Simulation summary

Formula  Symmetry  Case  Theory  Remark  Formation energy [eV per atom]  expt.
YIrCoSi2  No. 119  -  PET-OMat-S (machine-learned potential)  -  -1.0  -
TiMo3CN3  No. 156  -  PBE  -  -0.6  -
FeVSi2  No. 4  -  PET-OMat-S (machine-learned potential)  -  -0.4  -
TiPtSi2  No. 31  -  PBE  -  -0.5  -
SnGe  F-43m  -  r2SCAN  doubtful: it includes the strain energy of another functional's geometry  0.0  -
Co3Ni2Cu  No. 164  -  PW91  -  0.0  -
zinc germanium nitride  No. 166  -  PET-MAD-S 1.6 (machine-learned potential)  -  0.1  -
tin nitride  No. 159  -  r2SCAN  -  0.2  -
herzenbergite (tin monosulfide)  -  freestanding sheet, 1-layer slab  r²SCAN+rVV10  -  -0.4  -
Y3Ga2InN6  No. 8  -  MACE-MPA-0 (machine-learned potential)  -  -0.8  -
Bi2Sb2S3TeSe2  Cm  -  r2SCAN  doubtful: it includes the strain energy of another functional's geometry  -0.3  -
ScSi2TaO8  I-4m2  -  SevenNet-0 (machine-learned potential)  -  -3.0  -
Cd8S4Te3Se  No. 156  -  PET-OMAD-S (machine-learned potential)  -  -0.5  -
Hf3Ru3BiP2  P-6  -  LDA  -  -0.8  -
Li7Sn2  No. 65  -  PBEsol  -  -0.4  formation enthalpy -360.9 kJ/mol, or -0.4156 eV/atom (powder, calorimetry)
BaCaSi4  C2221  -  PBEsol  -  -0.4  -
Co3RhAg2Cu2  No. 1  -  LDA  doubtful: it includes the strain energy of another functional's geometry  0.3  -
SnGe2STe2  No. 8  -  PET-MAD-S 1.6 (machine-learned potential)  -  -0.2  -
MgZnGe2Te6  Pm  -  PBEsol  -  -0.2  -
Pd2GeSi  P21  -  PBE  doubtful: it includes the strain energy of another functional's geometry  -0.4  -
Ga3Sc2AlPN5  No. 143  -  PBEsol  -  -1.1  -
InTe  R3m  -  LDA  doubtful: it includes the strain energy of another functional's geometry  -0.3  InTe (I4/mcm): formation enthalpy -17.2 kcal/mol, or -0.373 eV/atom (298 K)
iridium(III) selenide  No. 60  -  PET-MAD-S 1.6 (machine-learned potential)  -  -0.3  -
Zn2BiSbN4  No. 119  -  revPBE  -  0.6  -
TaWMo3P5  P3m1  -  LDA  -  -0.8  -
CaMgC2N4  No. 12  -  PET-OMAD-S (machine-learned potential)  -  -0.8  -
HgSiN2  P3m1  -  PBE  -  0.3  -
YInSi2O7  No. 5  -  PBEsol  -  -2.8  -
YScN2  C2/m  -  LDA  doubtful: it includes the strain energy of another functional's geometry  -2.4  -
ThCu2  No. 191  -  r²SCAN+SOC  doubtful: it includes the strain energy of another functional's geometry  -0.2  -
VCoSi  No. 216  -  optB86b-vdW  doubtful: it includes the strain energy of another functional's geometry  -0.6  -
PtPdGe2  No. 26  -  PET-OMAD-S (machine-learned potential)  -  -0.5  -